InGaPSb [R3m] / r2SCAN / atomic volume: 27.2 A^3/atom
SrYGaO4 [I4mm] / MACE-MPA-0+D3(BJ) (machine-learned potential) / lowest Γ-point phonon frequency excluding acoustic modes (imaginary reported as negative): -71.40 cm-1
Y3Sc4N7 [R-3m], R-3m order with 43% unlike pairs / r2SCAN / atomic volume: 12.8 A^3/atom
WMoN2 [P3m1], +1.5% biaxial strain in the (0001) plane / LDA / atomic volume: 10.0 A^3/atom
Na2PdC2 [P-3m1], external pressure of 10 GPa / SevenNet-0 (machine-learned potential) / atomic volume: 15.1 A^3/atom
Y2Ga2AlN5 [I-4m2] / PET-OMAD-S (machine-learned potential) / C44: 20.33 GPa
titanium orthosilicate [Fmmm] / rigid-ion Morse (force field) / Hill-averaged shear modulus G_H: 23.17 GPa / Young's modulus (Voigt–Reuss–Hill average): 64.45 GPa / isotropic Poisson ratio (VRH): 0.391 / v_L (polycrystal): 8.327 km/s / aggregate shear-wave velocity V_S: 3.524 km/s / Debye temperature Θ_D from the average sound velocity: 431.6 K
hydrogen bromide phase III / PET-MAD-S 1.6+D3(BJ) (machine-learned potential) / atomic volume: 22.5 A^3/atom; vs measured: volume = 23.36 Å³/atom (diffraction)
YTiO3 [P6_3/mmc], keeping the YScO3 lattice / r2SCAN / net spin moment: 0.04 Bohr magnetons per atom; vs measured: unstrained YTiO3 (orthorhombic GdFeO3-type perovskite, Pnma): saturation moment per atom = 0.16 μB (single crystal, magnetometry)
zinc-blende CdSe [F-43m], -1.5% biaxial strain in the (111) plane / PBE+D4 / atomic volume: 28.4 A^3/atom; vs measured: unstrained CdSe (P63mc): volume = 28.05 Å³/atom (diffraction)
IrPdSi4 [R-3m], external pressure of 2 GPa / PBE / atomic volume: 15.7 A^3/atom
PbMn3O7 [P21/m] / r2SCAN / calculated band gap on the k-point mesh, which may exceed the true gap (0 if below 0.1 eV): 0.00 eV
Ti2ZrNbGe2Si6 [C222], -0.8% biaxial strain in the (010) plane / PBEsol / distance from Nb to its farthest first-shell neighbor: 2.766 Å / strain along the (010) plane normal: 0.338 %
Ta4Nb3C7 [R-3m], (0001) biaxial strain, ε = -2% / PET-OMat-S (machine-learned potential) / atomic volume: 11.1 A^3/atom
ordered In0.5Al0.5Sb [P-4m2], -2.25% biaxial strain in (001), no Poisson relaxation / PET-MAD-S 1.6 (machine-learned potential) / lowest Γ-point phonon frequency excluding acoustic modes (imaginary reported as negative): 39.97 cm-1
Mo4SSeTe6 [Pm], [010] axis strained uniaxially by -0.75% / r2SCAN / average electron effective mass: 0.55 mₑ
Cs2LiBiBr6 [Fm-3m], uniaxial [111] strain of +1%, laterally clamped / PBE+D3 (remark: doubtful) / orientationally averaged effective hole mass (harmonic average): 1.190 mₑ
silicon [Ia-3], (001) biaxial strain, ε = -2% / LDA / E(ε) − E(0): 9.042 meV per atom / average in-plane stress (σ_xx + σ_yy)/2 (tensile > 0): -4.232 GPa
Cr2As [P4/nmm], (001) biaxial strain, ε = +2% / PET-OMat-S (machine-learned potential) / atomic volume: 13.9 A^3/atom; vs measured: unstrained Cr2As (P4/nmm): volume = 13.64 Å³/atom (diffraction)
Pb4IBr7 [Cm] / AM05 / calculated lowest direct bandgap: 2.655 eV
ordered Sn0.0625Ge0.0625Si0.875 [P-42m], [100] axis strained uniaxially by -1.5% / GFN1-xTB (tight binding) / E(ε) − E(0): 1.303 meV per atom / tension-positive uniaxial stress: -1.203 GPa
ScInGa2O6 [R3] / SevenNet-0 (machine-learned potential) / C44: 54.57 GPa / isotropic Poisson ratio (VRH): 0.328 / v_L (polycrystal): 6.483 km/s / aggregate shear-wave velocity V_S: 3.280 km/s / Debye temperature Θ_D from the average sound velocity: 488.2 K
BaTi3O6 [P4/mmm] / PBE / net spin moment: 0.17 Bohr magnetons per atom
NbW4MoC6 [P-6m2] / PBE / atomic volume: 10.7 A^3/atom
In3P2As [P6_3mc] / r²SCAN+rVV10 (remark: doubtful: it includes the strain energy of another functional's geometry) / formation energy per atom: -0.34 eV/atom
TiCrN2 [P4/mmm], keeping the TiMoN2 lattice / revTPSS / electronic DOS in a window of about ±0.2 eV centered on the Fermi energy: 0.350 states/eV per atom / average v_F: 5.404 10⁵ m/s / DOS spin polarization near E_F: -16.96 % / maximum spin magnetic moment on a single atom: 2.566 Bohr magnetons
AuFe [R-3m] / LDA / formation energy per atom: 0.33 eV/atom
WCrAl8 [C2/m] / PBE / electronic DOS in a window of about ±0.2 eV centered on the Fermi energy: 0.417 states/eV per atom / DOS spin polarization near E_F: 7.53 % / maximum spin magnetic moment on a single atom: 0.894 Bohr magnetons
germanium monosulfide [R3m], (0001) biaxial strain, ε = -0.75% / AM05 / atomic volume: 19.7 A^3/atom; vs measured: unstrained GeS (Pnma): volume = 20.54 Å³/atom (diffraction)
niobium disulfide [P-3m1] / PBE+D2 / atomic volume: 19.5 A^3/atom
fcc erbium, [001] axis strained uniaxially by +1.6% / PBEsol / net spin moment: 2.19 Bohr magnetons per atom; vs measured: unstrained Er (P63/mmc): saturation moment per atom = 9.1 μB (low-temperature saturation magnetization)
ZrMoCN [R3m] / SevenNet-0 (machine-learned potential) / atomic volume: 11.2 A^3/atom